{"compound": "TaMo3S8", "space_group": "P-6m2", "method": "r2SCAN+D3(BJ)", "lattice constant a [Å]": 3.209, "lattice constant c [Å]": 24.58, "density [g/cm³]": 5.495, "mean distance to the nearest neighbour [Å]": 2.417, "shortest distance from Ta to its first shell of neighbours [Å]": 2.440, "longest distance from Ta to its first shell of neighbours [Å]": 2.440}
{"compound": "TaNbN2", "space_group": "P-6", "system": "-1.6% biaxial strain in the (0001) plane", "method": "PET-OMat-S (machine-learned potential)", "energy relative to the unstrained cell [meV/atom]": 11.91, "mean in-plane stress, positive in tension [GPa]": -10.45}
{"compound": "rock-salt BaTe", "space_group": "Fm-3m", "system": "+2.4% uniaxial strain along [001], other dimensions held", "method": "GW (G0W0@PBE)", "theoretical band gap [eV]": 2.69}
{"compound": "AlCl3", "space_group": "C2/m, no. 12", "system": "biaxial ε∥ = -2.25%, (001) plane", "method": "HSE06@PBE", "theoretical band gap [eV]": 6.59}
{"compound": "ordered Hf0.5Zr0.25Ti0.25O2", "space_group": "Cm, no. 8", "method": "DFT (PBE)", "theoretical smallest direct gap [eV]": 3.164}
{"compound": "CsSbP2O8", "space_group": "P-3, no. 147", "system": "-1.6% strain applied along the [0001] axis", "method": "HSE06@PBE", "theoretical smallest direct gap [eV]": 5.166}
{"compound": "HfZrFeAl", "space_group": "F-43m", "method": "DFT (PBE)", "volume [Å³ per atom]": 17.0}
{"compound": "ordered InP0.375As0.625", "space_group": "Pm, no. 6", "system": "biaxial ε∥ = +2%, (001) plane", "method": "DFT (PBEsol)", "volume [Å³ per atom]": 27.9}
{"compound": "ordered Cd0.5Zn0.5Se", "space_group": "P-4m2, no. 115", "method": "DFT (PBE)", "volume [Å³ per atom]": 26.5}
{"compound": "W3HfS4Se4", "space_group": "P-6m2, no. 187", "method": "GFN1-xTB (tight binding)", "theoretical band gap [eV]": 0.23}
{"compound": "ordered Zr0.5Hf0.5O2", "space_group": "Cmmm, no. 65", "method": "DFT (PBEsol)", "remark": "doubtful", "Poisson's ratio (Hill average)": 0.302, "longitudinal speed of sound in a polycrystal [km/s]": 6.927}
{"compound": "NiS", "space_group": "Fm-3m, no. 225", "system": "biaxial ε∥ = -0.5%, (001) plane", "method": "BLYP", "density of states at the Fermi level [states/eV per atom]": 0.773, "mean Fermi velocity [10⁵ m/s]": 6.201, "energy relative to the unstrained cell [meV/atom]": 0.560, "mean in-plane stress, positive in tension [GPa]": -1.135}
{"compound": "S", "space_group": "Pm-3m, no. 221", "system": "+1% strain applied along the [111] axis", "method": "AM05", "remark": "doubtful: the k-mesh, or the interpolation on it, may be too coarse", "volume [Å³ per atom]": 16.3, "observed": "unstrained S (Fddd): volume 25.78 Å³/atom (diffraction)"}
{"compound": "m-ZrO2", "method": "DFT-LDA", "energy relative to the fluorite structure [meV/atom]": -29.98}
{"compound": "MgPbAs2", "space_group": "P3m1, no. 156", "method": "PET-OMAD-S (machine-learned potential)", "shear modulus (Hill average) [GPa]": 14.84, "Young's modulus (Hill average) [GPa]": 39.55, "elastic constant C11 [GPa]": 66.20, "elastic constant C12 [GPa]": 41.85, "elastic constant C13 [GPa]": 18.61, "elastic constant C33 [GPa]": 67.24}
{"compound": "CuAu-I-type PdMn", "method": "r2SCAN+rVV10", "remark": "not the ground state", "density of states within about 0.2 eV of the Fermi level [states/eV per atom]": 0.281, "mean Fermi velocity [10⁵ m/s]": 7.676, "spin polarisation near the Fermi level [%]": -15.62, "largest spin moment on one atom [μB]": 4.157, "observed": "PdMn (CuAuI type, P4/mmm): ordered moment 4.4 μB (for Mn, 298 K, neutron diffraction)"}